When WC-type niobium mononitride (P-6m2, hexagonal) is calculated with SCAN, the cell volume per atom is 10.8 Å³/atom. Experimentally, it has a volume of 10.44 Å³/atom (diffraction). We ran PET-MAD-S 1.6 (machine-learned potential) on GaIn5N6 (P3m1, trigonal) (+1.5% (11-20) biaxial strain) and found that its cell volume per atom is 15.1 Å³/atom. When CsLiI2 (P-3m1) is calculated with DFT-r2SCAN, the cell volume per atom is 40.6 Å³/atom. We ran DFT (LDA) on Na3Sb (sodium antimonide) (Pmm2, orthorhombic) (under an applied pressure of 4 GPa) and found that its cell volume per atom is 23.0 Å³/atom. As measured, Na3Sb (P63/mmc) at ambient pressure has a volume of 29.48 Å³/atom (diffraction). When Cu2FeSn (Amm2, orthorhombic) (under an applied pressure of 6 GPa) is calculated with SevenNet-0 (machine-learned potential), the cell volume per atom is 13.6 Å³/atom. We ran MACE-MPA-0 (machine-learned potential) on tetragonal cesium superoxide (I4/mmm, tetragonal) (under an applied pressure of 4 GPa) and found that its cell volume per atom is 21.1 Å³/atom. In experiments on CsO2 (I4/mmm) at ambient pressure, the volume is 24.55 Å³/atom (diffraction). When Sn2Si3CGe4 (R3m, rhombohedral) (+1.5% (0001) biaxial strain) is calculated with DFT-PBEsol, the cell volume per atom is 22.2 Å³/atom. We ran TPSS on MgPb2TeO6 (Fm-3m) and found that its cell volume per atom is 12.7 Å³/atom. When it is measured, the volume is 12.79 Å³/atom (diffraction). When In4AlP3Sb2 (Cm, monoclinic) is calculated with DFT-PBE, the cell volume per atom is 28.9 Å³/atom. When RbTi2PCl6 (P4/mmm, tetragonal) is calculated with DFT-PBEsol, the cell volume per atom is 23.3 Å³/atom. We ran PET-MAD-S 1.6 (machine-learned potential) on rock-salt RbF (Fm-3m) (-3% biaxial strain in the (110) plane) and found that its cell volume per atom is 21.6 Å³/atom. As measured, unstrained RbF (Fm-3m) has a volume of 22.43 Å³/atom (diffraction). When SiC5 (P3m1, trigonal) is calculated with DFT-PBEsol, the cell volume per atom is 7.2 Å³/atom. We ran DFT-PBE on Y5Fe8Ni2 (I-4, tetragonal) and found that its cell volume per atom is 16.1 Å³/atom. We ran DFT (LDA) on Ga4SbAs3 (I-42m, tetragonal) and found that its cell volume per atom is 23.7 Å³/atom. When HfSnS4 (Cmmm, orthorhombic) (-1.5% (001) biaxial strain) is calculated with DFT-PBEsol, the cell volume per atom is 22.1 Å³/atom. We ran DFT-PBEsol on ScLuO3 (P3m1, trigonal) and found that its cell volume per atom is 11.5 Å³/atom.